Calculated properties

Calculations on K2Li2TiSe4 [C222] with r2SCAN+D3(BJ)+SOC yield a hole conductivity effective mass (directional harmonic mean) of 0.837 m0. Calculations on cadmium(II) selenide [C2/m] with r²SCAN yield a mean atomic volume of 23.0 Å^3/atom. In the lab, CdSe (P63mc) shows a volume of 28.05 Å³/atom (diffraction). With r2SCAN+D3(BJ), we obtain for Ti3VC2Si2 [Pm] a mean atomic volume of 12.4 Å^3/atom. Calculations on Ti2PdSi2 [Immm] with PBEsol+DMFT yield a largest persistent d-electron local moment in the paramagnet of 0.154 μ_B, a maximum instantaneous local moment of a d shell of 1.649 μ_B and a quasiparticle mass enhancement of 1.170. With r²SCAN, we obtain for Pb7S2SeTe4 [R3m] a crystal density of 7.907 g/cc, an avg. NN distance rNN of 3.123 Å, a lattice constant a of 4.471 Å and a mean first-shell distance at the Pb site of 3.152 Å. Calculations on Ti4Mo4C3N [I4mm] with LDA yield a density of electronic states g(E) within roughly 0.4 eV on either side of the Fermi level of 0.389 states/eV per atom. With MS-B86bl, we obtain for MgCuAl [I4mm] (lattice fixed to that of MgZnAl) a calculated bandgap energy of 0.00 eV. With r²SCAN, we obtain for Hf2GaC [R-3m] (uniaxial strain ∥ [11-20]: +1.5%) (remark: without LO-TO splitting) a top zone-centre optical mode of 594 cm⁻¹. Calculations on CuGaZn [P4/nmm] (lattice fixed to that of CuGaAl) with PBEsol yield a phonon contribution to the basal-plane electrical resistivity at 300 K of 6.020 micro-ohm cm, a ρc (phonon-limited, 300 K) of 7.259 micro-ohm cm, a λep of 0.459 and a mean free path of electrons at 300 K of 12.70 nm. Calculations on Mg2Zn3SSe4 [R3m] with r²SCAN yield a crystal density of 4.200 g/cc, an avg. NN distance rNN of 2.440 Å, a lattice constant a of 4.044 Å, a unit-cell edge length c of 49.63 Å and a mean distance between the magnesium site and the 4 closest atoms of 2.511 Å. Calculations on TiIrAl3 [P3m1] with r2SCAN-L yield a formation energy from the elements of -0.53 eV per atom. Calculations on cesium hexafluoroaurate(V) [R-3m] ((0001) plane strained biaxially by +0.5%) with PET-MAD-S 1.6 (machine-learned potential) yield a wavenumber of the lowest-lying optical phonon at the Brillouin zone centre (negative if imaginary) of -53.58 cm⁻¹. Calculations on W2TiMoSe8 [Pmm2] (+2.25% shear strain between [010] and [100]) with rVV10 yield a density of electronic states g(E) within roughly 0.4 eV on either side of the Fermi level of 0.375 states/eV per atom, a strain-induced change in total energy of 0.373 meV/atom and a shear component of the stress tensor of 0.241 GPa. Calculations on CsRbK4Te2H2 [I4/mmm] (uniaxial strain ∥ [110]: -1.5%) with LDA yield a mean atomic volume of 30.1 Å^3/atom. With r²SCAN, we obtain for lithium cyanide [Pnma] (remark: without LO-TO splitting) a top zone-centre optical mode of 2174 cm⁻¹. Calculations on Sr4Ti3O10 [I4/mmm] ((110) plane strained biaxially by +0.8%) with PBEsol (remark: without LO-TO splitting) yield a top zone-centre optical mode of 709 cm⁻¹. Calculations on AcZn2VN4 [I-42m] with HSE06 yield a calculated smallest direct gap of 2.735 eV. With MS2, we obtain for ordered CaSe0.25Te0.75 [Cmmm] (remark: doubtful: it includes the strain energy of another functional's geometry) a formation energy from the elements of -1.82 eV per atom. Calculations on Co2RuSi2 [I4/mmm] (-1% biaxial strain in the (001) plane) with r²SCAN yield a wavenumber of the lowest-lying optical phonon at the Brillouin zone centre (negative if imaginary) of -33.83 cm⁻¹. Calculations on A15 wolfram ((110) plane strained biaxially by +1.2%) with MACE-MPA-0 (machine-learned potential) yield a mean atomic volume of 16.3 Å^3/atom. In experiments on unstrained W (Pm-3n), the volume is 16.42 Å³/atom (diffraction). Calculations on Au2TiAl [P4/mmm] with SevenNet-l3i5 (machine-learned potential) yield a formation energy from the elements of -0.43 eV per atom. With PBEsol, we obtain for PdInAgCu [P4mm] a wavenumber of the lowest-lying optical phonon at the Brillouin zone centre (negative if imaginary) of 103.0 cm⁻¹. With r²SCAN, we obtain for MgAs2O4 [C2/m] (remark: doubtful: two programs disagree under PBEsol) a lattice constant a of 10.67 Å and a unit-cell edge length c of 7.150 Å. With rVV10, we obtain for Y2H2SeS3 [Pm] (uniaxial strain ∥ [010]: -1.5%) a mean atomic volume of 22.0 Å^3/atom. With HSE06, we obtain for Cd2SiS4 [I-42m] a calculated bandgap energy of 3.17 eV. With r²SCAN, we obtain for CuAl2-type iron digermanide (uniaxial strain ∥ [001]: -0.8%) an average strain perpendicular to the loading direction of 0.115 %. Calculations on InB4PSb4 [I-4] with PBEsol yield a formation energy from the elements of 0.33 eV per atom. Calculations on CdSnSeTe [R-3m] with PBEsol yield a compression modulus of 57 GPa. With PET-OMat-S (machine-learned potential), we obtain for ordered Si0.5Ge0.5 [Imm2] (pressure: 1.5 GPa) a mean atomic volume of 22.7 Å^3/atom. Calculations on Cd2ScPd2 [C2/m] with HSE06 yield a calculated bandgap energy of 0.00 eV. With LDA, we obtain for copper germanium sulphide [Imm2] (uniaxial strain ∥ [001]: +1.2%) a mean atomic volume of 17.5 Å^3/atom. With HSE06, we obtain for Fe3GaAl2 [P4/mmm] ((001) plane strained biaxially by -1.2%) a mean atomic volume of 12.6 Å^3/atom.